DFT results

Ru2Al3, (001) film, about 14 Å thick; rSCAN (remark: doubtful); density of states within about 0.2 eV of the Fermi level 0.186 states/eV per atom
monoclinic sodium nickel oxide; GGA-PBEsol; density of states within about 0.2 eV of the Fermi level 0.237 states/eV per atom; mean Fermi velocity 1.376 10⁵ m/s; largest spin moment on one atom 0.700 μB [lab value: ordered moment 1 μB (monoclinic Jahn-Teller distorted layered structure, powder, for Ni, neutron diffraction)]
InLiO (space group P4/mmm, no. 123), (1 1 0) facet, slab thickness = 10.4 Å; GGA-PBEsol; density of states within about 0.2 eV of the Fermi level 0.172 states/eV per atom
CoAgSn2 (space group Pmn21), (010) surface, 6.9 Å film; r²SCAN; density of states within about 0.2 eV of the Fermi level 0.839 states/eV per atom
WGeSi (space group Cmcm, no. 63); GGA-PBE; density of states within about 0.2 eV of the Fermi level 0.178 states/eV per atom
TiW (space group Cmmm, no. 65), (0 1 0) facet, slab thickness = 6.8 Å; WC; density of states within about 0.2 eV of the Fermi level 1.543 states/eV per atom
Pt2Ni3 (space group C2/m), (100) surface, 7.5 Å film; GGA-PBE; density of states within about 0.2 eV of the Fermi level 1.644 states/eV per atom; spin polarisation near the Fermi level -69.46 %; largest spin moment on one atom 0.849 μB
titanium monoselenide (TiSe) (space group Pnma, no. 62); LDA (remark: doubtful: the cells may differ in a second way, such as a distortion that only some of them made, so their differences needn't come from the stated change); density of states within about 0.2 eV of the Fermi level 0.547 states/eV per atom
B2 CoAl (space group Pm-3m), (110) surface, 8.0 Å film; GGA-PBE; density of states within about 0.2 eV of the Fermi level 0.708 states/eV per atom
KNi₂Se₂ (space group I4/mmm, no. 139); GGA-PBEsol; density of states within about 0.2 eV of the Fermi level 1.067 states/eV per atom
Cu₂As (space group P4/nmm, no. 129), (0 0 1) facet, slab thickness = 17.8 Å; PBEsol+D3(BJ); density of states within about 0.2 eV of the Fermi level 0.412 states/eV per atom
PbGa₂GeTe₂ (space group C2/m, no. 12), isolated sheet, 1-layer-thick film; LDA; density of states within about 0.2 eV of the Fermi level 0.042 states/eV per atom